cubic CdPtSn in F-43m
functional: DFT (PBEsol)
volume per atom: 21.3 Å³/atom

monoclinic Mn₅B₂ in C2/c
functional: DFT (PBEsol)
electronic density of states near the Fermi level (within about 0.4 eV): 1.090 states/eV per atom
degree of spin polarisation around E_F: 8.20 %
G_H: 113.9 GPa
aggregate Young's modulus Y (VRH): 299.8 GPa
highest spin magnetic moment among all atomic sites: 1.041 Bohr magnetons
isotropic Poisson ratio (VRH): 0.316

Au2Ni2SnBi in Cmcm
functional: PET-OMat-S (machine-learned potential)
frequency of the lowest Γ-point optical mode (negative values denote imaginary frequencies): -25.76 cm⁻¹

orthorhombic YInMn₂O₇ in Imma
functional: r²SCAN+rVV10
magnetic moment per atom: 0.55 μB per atom

tetragonal ScPtNS in P4/mmm
functional: DFT (PBEsol)
bulk modulus B: 173 GPa

monoclinic Y₃Pd₂Hg₄ in C2/m
functional: PET-OMAD-S (machine-learned potential)
frequency of the lowest Γ-point optical mode (negative values denote imaginary frequencies): 26.24 cm⁻¹

orthorhombic FePt (iron platinum) in Pmma
functional: optB88-vdW
magnetic moment per atom: 0.00 μB per atom
measured: FePt (L1_0, P4/mmm): saturation moment per atom 1.7 μB (approximate value, magnetometry)

YbMn2Ge2 in I4/mmm, +0.8% biaxial strain in the (001) plane
functional: PET-OMat-S (machine-learned potential)
remark: not the ground state
volume per atom: 16.5 Å³/atom
measured: unstrained YbMn2Ge2 (I4/mmm): volume 17.89 Å³/atom (diffraction)

tetragonal Rh₃Ni₅ in I-4m2
functional: PBEsol+DMFT
maximum long-time d-shell magnetic moment in the paramagnetic phase: 0.268 Bohr magnetons
largest instantaneous d-shell moment m_inst: 1.271 Bohr magnetons
m*/m_band: 1.685

monoclinic Ge₂ZrTiO₆ in Pm
functional: r2SCAN meta-GGA
computed band-gap energy: 2.64 eV

monoclinic Ba₂BiTaO₆ in C2/m, +1.5% [001] uniaxial strain, lateral dimensions fixed
functional: G0W0+BSE
reflectivity R(λ = 589 nm): 16.89 %
real refractive index (589 nm): 2.395

hexagonal ScAuSn in P-62m
functional: optPBE-vdW
formation energy from the elements: -0.59 eV per atom